| compound | space group | case | functional | result | measured |
|---|---|---|---|---|---|
| Hg2P3Cl | C2/c, No. 15 | (001)-oriented surface, thickness t = 11.2 Å | DFT (PBEsol) | E_vac − E_CBM 4.8 eV | - |
| Na5H7Se4O18 | P-1, No. 2 | - | DFT (PBE) | unit-cell parameter a 6.094 Å; b 7.422 Å; cell parameter along the c axis 10.07 Å | a = 5.954 Å (diffraction, on the paper's own axes) |